DFT results

Formula, Space group, System, expt., Functional, Remark, Result
LiBaBiTeO6, F-43m, -, -, r2SCAN, -, volume 13 Å³/atom
Y2TaNbO8, P2, at 8 GPa, -, HSE06@PBE, "doubtful: the step to a band edge, which was taken from another method's bands, may not hold here", theoretical band gap 5.5 eV
Cd4Zn3SeTe6, R3m, -, -, PET-MAD-S 1.6 (machine-learned potential), without LO-TO splitting, highest zone-center phonon frequency 195 cm-1
rhombohedral HfZrN2, #160, -, -, PET-MAD-S 1.6 (machine-learned potential), -, elastic constant C44 58.97 GPa; Poisson's ratio (Hill average) 0.346; longitudinal speed of sound in a polycrystal 5.694 km/s; transverse speed of sound in a polycrystal 2.763 km/s; elastic Debye temperature 374.7 K
trigonal HfTe2, #164, -, -, r2SCAN, -, density of states within about 0.2 eV of the Fermi level 0.226 states/eV per atom; mean Fermi velocity 4.690 10⁵ m/s
tetragonal YNi2Si2, #139, under an applied pressure of 2 GPa, -, PBE, -, theoretical band gap 0.0 eV
cubic NiBi, #225, -, -, PBE, -, density of states within about 0.2 eV of the Fermi level 0.642 states/eV per atom; mean Fermi velocity 8.541 10⁵ m/s
monoclinic Cu4ClI3, #8, -, -, vdW-DF, -, hole mass (harmonic mean over directions) 0.744 m_e
rock-salt BN, -, -, BN (F-43m): volume 5.91 Å³/atom (diffraction), LDA, -, volume 5 Å³/atom
cubic SrBi3, #221, using the CaBi3 cell parameters, -, PET-MAD-S 1.6 (machine-learned potential), -, shear modulus (Hill average) 11.85 GPa; Young's modulus (Hill average) 33.22 GPa; elastic constant C11 62.88 GPa; elastic constant C12 52.74 GPa; elastic constant C44 20.69 GPa; Poisson's ratio (Hill average) 0.401
CdCu3O4, P3m1, -, -, HSE06, -, largest spin moment on one atom 0.785 μB
orthorhombic AlB2N3, #44, +0.75% shear deformation between [010] and [001], -, PBE, -, mean electron effective mass 0.41 m_e